SevenNet-l3i5 (machine-learned potential) gives rhombohedral LiCu₃O₂ in R-3m an elastic constant C11 of 88.09 GPa, an elastic constant C12 of 86.09 GPa, an elastic constant C13 of 74.76 GPa, an elastic constant C33 of 89.46 GPa and an elastic constant C44 of 7.28 GPa. PBEsol gives matlockite-type BaFBr a calculated band gap of 4.68 eV. In experiments on BaFBr (P4/nmm), the optical gap is 7.6 eV (excitation spectrum threshold). GFN1-xTB (tight binding) predicts that cubic AlP has a volume of 21.5 Å³/atom. PBE predicts that Zr2CSi in Pmmn (at 3 GPa) has a density of states within about 0.2 eV of the Fermi level of 0.271 states/eV per atom. r2SCAN predicts that SbBP2 in P3m1 has a lowest optical phonon at the zone centre (negative if imaginary) of 84.86 cm⁻¹. HSE06@PBE predicts that trigonal GeBi₂Sb₂Te₇ in P3m1 (+3% biaxial strain in the (0001) plane) (remark: doubtful: the step to a band edge, which was taken from another method's bands, may not hold here) has a calculated smallest direct gap of 0.298 eV. B3LYP predicts that tetragonal Cs₂AgYBr₆ in P4/mmm (P4/mmm order with 67% unlike pairs) has a calculated band gap of 3.80 eV. PBE+U predicts that orthorhombic CsBaFeO₃ in Cmce has a largest spin moment on one atom of 4.110 μB. r2SCAN+D3(BJ) gives trigonal WMoS₂Se₂ in P-3m1 (+0.5% uniaxial strain along [1-100]) (remark: doubtful) an electron effective mass of 0.70 m_e. PBE0@PBE gives orthorhombic MgCdHF₃ in Cmcm (at 12 GPa) a calculated smallest direct gap of 7.827 eV. GLLB-SC predicts that hexagonal BN in P-6m2 (+2.25% shear strain between [1-100] and [0001]) has a calculated smallest direct gap of 7.532 eV. Experimentally, BN (hexagonal (layered), P63/mmc) has a smallest direct gap of 6.42 eV (film, 300 K, photocurrent excitation spectroscopy). LDA gives orthorhombic Rb₂S₃ in Cmc2₁ (-0.5% biaxial strain in the (100) plane) (remark: doubtful: the differences between the cells may be largely numerical noise or rounding) an electron effective mass of 0.62 m_e. PBE predicts that cubic NaMnF₃ in Pm-3m (remark: not the ground state) has a magnetic moment of 1.00 μB/atom. rev-vdW-DF2 gives rock-salt SnTe a volume of 33.8 Å³/atom. Measurements on it find a volume of 31.45 Å³/atom (diffraction). PBEsol gives In3AlO6 in R3 (+1.5% biaxial strain in the (11-20) plane, other dimensions held) an energy relative to the unstrained cell of 5.556 meV/atom and a mean in-plane stress, positive in tension of 5.446 GPa. PBEsol predicts that FeSi-type RuSi (+2.4% biaxial strain in the (001) plane) has an energy relative to the unstrained cell of 13.62 meV/atom and a mean in-plane stress, positive in tension of 6.966 GPa. RPBE predicts that MgAgAs-type TiPtGe (+1% biaxial strain in the (111) plane) has an energy relative to the unstrained cell of 2.610 meV/atom and a mean in-plane stress, positive in tension of 2.602 GPa. PBE gives hexagonal PdPtSi in P-62m a calculated band gap of 0.00 eV. SevenNet-l3i5 (machine-learned potential) gives hexagonal HfZrMn₂Si₂ in P-62m a formation energy of -0.73 eV/atom. rev-vdW-DF2 gives orthorhombic Hg₃Zn₃Ga₂ in Amm2 (remark: doubtful: it includes the strain energy of another functional's geometry) a formation energy of 0.12 eV/atom. LDA predicts that orthorhombic K₂Se₃ in Cmc2₁ (-1% biaxial strain in the (010) plane) has an electron effective mass of 0.58 m_e. HSE06 gives In8TeSSe6 in P3m1 a calculated band gap of 1.01 eV. PET-MAD-S 1.6 (machine-learned potential) gives tetragonal InBP₂ in P-4m2 a lowest optical phonon at the zone centre (negative if imaginary) of 142.6 cm⁻¹. PBEsol predicts that shandite-type Co₃Sn₂S₂ (-1% biaxial strain in the (11-20) plane) has a strain normal to the (11-20) plane of 0.834 %. PET-OMAD-S (machine-learned potential) predicts that L12 PtCu₃ has a bulk modulus of 185 GPa. PBEsol gives beta′-TaRu (remark: without LO-TO splitting) a highest zone-center phonon of 156 cm-1. LDA predicts that hexagonal ScRuGe in P-62m (-2.4% biaxial strain in the (0001) plane) has a mean in-plane stress, positive in tension of -6.364 GPa. PET-OMAD-S (machine-learned potential) gives monoclinic HgZn₃S₄ in Pm (+3% biaxial strain in the (010) plane) (remark: without LO-TO splitting) a highest zone-center phonon of 319 cm-1. PBEsol predicts that Ti3Ta3Al2C4 in P-3m1 (+1.6% biaxial strain in the (11-20) plane) has a calculated band gap of 0.00 eV. PBEsol predicts that rhombohedral KLiTa₂O₆ in R32 (at 1.5 GPa) has a change in volume of -1.104 %. PBEsol predicts that monoclinic Li₂CO₃ in C2/m has an electron effective mass of 1.66 m_e. HSE06 gives monoclinic PbZn₃Se₂Te₂ in Pm (on the lattice of HgZn3Se2Te2) a calculated band gap of 0.83 eV.